Computed values

| Compound | Symmetry | System | Method | Remark | Bulk modulus [GPa] | observed |
|---|---|---|---|---|---|---|
| Sr3Tl | P4/mmm | on the lattice of Sr3Al | HSE06 | - | 21 | - |
| Nb4W2Si3Ge | Cm | - | PET-MAD-S 1.6 (machine-learned potential) | - | 194 | - |
| magnesium cobalt germanide (Mg2Co2Ge) | P4/mbm, #127 | - | SevenNet-l3i5 (machine-learned potential) | - | 92 | - |
| Sc2CoPb | P4/mmm | - | LDA | - | 87 | - |
| intermetallic Au3Sn4 | C2/m, #12 | - | PET-OMAD-S (machine-learned potential) | - | 79 | - |
| Ca3MgZn2N2Bi2 | Pm | - | PET-OMat-S (machine-learned potential) | doubtful: it relaxed to a cell whose proportions differ from the given one's by over 8% | 41 | - |
| lanthanum iron oxide (LaFe7O12) | Im-3, #204 | - | MACE-MPA-0 (machine-learned potential) | - | 161 | - |
| gold iodide (AuI) | Cmcm, #63 | - | PBEsol+D3(BJ) | doubtful: it relaxed to a cell whose proportions differ from the given one's by over 8% | 25 | AuI (P42/ncm): bulk modulus 18.1 GPa (295 K, synchrotron powder XRD in a diamond-anvil cell to 3.3 GPa) |
| Co7Au | Fm-3m | - | EAM (force field) | doubtful: the cell is unstable against strain in DFT | 173 | - |
| zinc telluride (ZnTe) | R3m, #160 | - | PBEsol | - | 50 | ZnTe (F-43m): bulk modulus 50.9 GPa |
| ordered Hf0.5Ti0.5O2 | Cmmm, #65 | constrained to the HfGeO4 lattice | SevenNet-0 (machine-learned potential) | - | 254 | Hf0.5Ti0.5O2 (columbite-type (alpha-PbO2), disordered cations, Pbcn): bulk modulus 147 GPa (ceramic, 300 K, high-pressure x-ray diffraction) |
| manganese gallium silicide (Mn4GaSi3) | R3, #146 | - | SevenNet-l3i5 (machine-learned potential) | - | 145 | - |
| intermetallic Li7Cu | Cmmm, #65 | constrained to the Ag7Cu lattice | PBEsol | - | 23 | - |
| Pb3CdBi | P21/m | on the lattice of In3CdBi | SevenNet-l3i5 (machine-learned potential) | doubtful: it relaxed to a cell whose proportions differ from the given one's by over 8% | 52 | - |
| InAl2B2Sb4P | Imm2, #44 | - | MACE-MPA-0 (machine-learned potential) | - | 69 | - |
| cesium rubidium palladium carbide (CsRbPdC2) | P3m1, #156 | - | PBEsol | - | 34 | - |
| Al2B2P3Sb | R3m, #160 | - | PET-MAD-S 1.6 (machine-learned potential) | - | 98 | - |
| Sc4ZrAg5 | P4/mmm | - | PBEsol | - | 97 | - |
| intermetallic MgZrZn | P4/nmm, #129 | - | HSE06 | - | 65 | - |
| barium manganese tungsten oxide (BaMnWO6) | P312, #149 | - | PBEsol | - | 102 | - |
| intermetallic Cs2NaBi | P6_3/mmc, #194 | - | r2SCAN | - | 11 | - |
| As | C2/m, #12 | - | HSE06+D3(BJ) | - | 64 | As (R-3m): bulk modulus 41.2 GPa (single crystal, single-crystal X-ray diffraction in helium at room temperature) |
| L12 HfIr3 | - | - | LDA | - | 324 | bulk modulus 297.9 GPa (sound velocity) |
| intermetallic TiCr2Ag9 | P4/mmm, #123 | constrained to the TiCr2Pt9 lattice | r2SCAN | - | 208 | - |